DFT results

When BeCd2Te3 in P3m1 is calculated with PBEsol, the theoretical energy band gap is 1.05 eV. When beryllium telluride in F-43m, No. 216 (strained +2.25% in shear between [110] and [001]) is calculated with r2SCAN (remark: without LO-TO splitting), the top zone-centre optical mode is 464 cm^-1. When BeTe (F-43m) is measured, the highest zone-centre phonon is 461 cm⁻¹ (film, Raman scattering). When CaC2-type strontium carbide (-1.5% isotropic strain within the (001) plane) is calculated with PBEsol+D3(BJ), the volume is 17.7 Å³/atom. In the lab, unstrained SrC2 (I4/mmm) shows a volume of 19.09 Å³/atom (diffraction). We ran SCAN on Ge3Si2C in P3m1 (+0.5% biaxial strain in the (10-10) plane) and found that its electronic density of states near the Fermi level (within about 0.2 eV) is 0.068 states/eV per atom. We ran MACE-MPA-0 (machine-learned potential) on Sc2HfRu2 in P-3m1 and found that its Voigt–Reuss–Hill shear modulus is 39.57 GPa, its Young's modulus (Voigt–Reuss–Hill average) is 105.7 GPa, its elastic stiffness constant C11 is 165.5 GPa, its elastic stiffness constant C12 is 84.76 GPa, its elastic stiffness constant C13 is 89.91 GPa and its elastic stiffness constant C33 is 116.4 GPa. We ran PET-OMAD-S (machine-learned potential) on CdGaSbSe in R3m (remark: without LO-TO splitting) and found that its top zone-centre optical mode is 220 cm^-1. We ran r2SCAN on cubic perovskite cesium magnesium chloride (at 4 gigapascals) and found that its lattice parameter a is 4.927 angstrom, its density ρ is 3.659 g/cc, its mean NN distance is 2.668 angstrom, its shortest Mg nearest-neighbour distance is 2.464 angstrom, its longest center-to-vertex distance in the Mg coordination polyhedron is 2.464 angstrom and its volumetric change is -8.666 %. Experiment gives CsMgCl3 (hexagonal, CsNiCl3 type, P63/mmc) at ambient pressure a density of 3.07 g/cm³ (single crystal, directly measured density). When LaAg2In in Fm-3m, No. 225 is calculated with SevenNet-l3i5 (machine-learned potential), the volume is 24.0 Å³/atom. In experiments on it, the volume is 22.90 Å³/atom (diffraction). We ran r2SCAN on TiCuAl2 in P4/mmm, No. 123 and found that its ΔEf is -0.42 eV atom⁻¹. We ran PBEsol on Fe5Ni in P4/mmm (remark: not the ground state) and found that its electronic density of states near the Fermi level (within about 0.2 eV) is 0.937 states/eV per atom, its spin polarisation in the vicinity of the Fermi level is 13.44 % and its maximum local spin moment is 2.359 μ_B. We ran r2SCAN on cadmium orthogermanate in C2/m, No. 12 (at the lattice parameters of Cd2HfO4) and found that its mean NN distance is 2.003 angstrom and its average distance from the Ge site to its 6 nearest neighbors is 2.000 angstrom. When Zn2CuAl3 in P-3m1, No. 164 is calculated with HSE06, the electronic density of states near the Fermi level (within about 0.2 eV) is 0.353 states/eV per atom. We ran PET-OMat-S (machine-learned potential) on Y4Fe4B3C in I4mm, No. 107 (remark: doubtful: it relaxed to a cell whose proportions differ from the given one's by over 8%) and found that its transverse acoustic velocity vT in polycrystalline form is 3.009 km s⁻¹ and its Debye temperature from elastic constants is 393.0 K. When In5BAs2Sb4 in P3m1 is calculated with r2SCAN, the volume is 30.7 Å³/atom. When Ge3Si5 in P-4m2, No. 115 (+3.6% isotropic strain within the (110) plane) is calculated with PBEsol, the total energy per atom referenced to zero strain is 24.30 meV/atom and the average in-plane stress (σxx + σyy)/2 (tensile > 0) is 4.803 GPa. When TiMo5IrAg in Pmm2, No. 25 is calculated with MS-B86bl, the electronic density of states near the Fermi level (within about 0.2 eV) is 1.043 states/eV per atom.